When GaAlAsSb in Pmm2 is calculated with DFT-PBE (remark: without LO-TO splitting), the highest Γ-point phonon frequency is 337 cm^-1. When SnGeSi₂O₈ in C2 is calculated with DFT (LDA) (remark: doubtful: it relaxed to a cell whose proportions differ from the given one's by over 8%), the volume is 12.7 A^3/atom. We ran DFT-PBE on YTiO2S in P4/mmm and found that its frequency of the lowest Γ-point optical mode (negative values denote imaginary frequencies) is -164.6 cm^-1. We ran MACE-MPA-0 (machine-learned potential) on MnCoPt₆ in R3̄m (remark: without LO-TO splitting) and found that its highest Γ-point phonon frequency is 183 cm^-1. We ran DFT-PBEsol on PtCu₂ in C2/m and found that its electronic density of states near the Fermi level (within about 0.2 eV) is 0.490 states/eV per atom. When In₃NP₂ in P3m1 is calculated with rSCAN, the volume is 22.1 A^3/atom. We ran PET-OMAD-S (machine-learned potential) on Pb₄C₃Ge in P4̄m2 and found that its bulk modulus B0 is 69 GPa. We ran PET-MAD-S 1.6 (machine-learned potential) on ThCr2Si2-type BaPd₂As₂ in I4/mmm (+3.6% biaxial strain in the (001) plane, other dimensions held) and found that its E(ε) − E(0) is 25.78 meV per atom and its mean in-plane normal stress in the tension-positive convention is 4.856 GPa. When MnCoO₂ in I4₁/amd is calculated with DFT-PBE, the electronic density of states near the Fermi level (within about 0.2 eV) is 1.059 states/eV per atom, the spin polarisation in the vicinity of the Fermi level is -41.45 % and the largest on-site spin moment is 3.918 Bohr magnetons. We ran DFT-PBE on a free-standing 2D crystal of HfZrSe₂Te₂ (+2% uniaxial strain along a shortest lattice vector) and found that its a is 3.905 Å, its b is 6.703 Å, its average nearest-neighbor distance is 2.767 Å, its thickness excluding van der Waals radii is 3.707 Å, its minimum first-shell distance around Te is 2.898 Å and its maximum first-shell bond length around tellurium is 2.917 Å. We ran DFT-PBE on Zr₃VB₄ in Pm and found that its mean Zr-site bond distance (CN = 7) is 2.559 Å. When magnesium metagermanate in R32 is calculated with MACE-MPA-0+D3(BJ) (machine-learned potential) (remark: without LO-TO splitting), the highest Γ-point phonon frequency is 685 cm^-1. Measurements on MgGeO3 (R-3) find a highest zone-centre phonon of 722 cm⁻¹ (powder, Raman and infrared spectroscopy).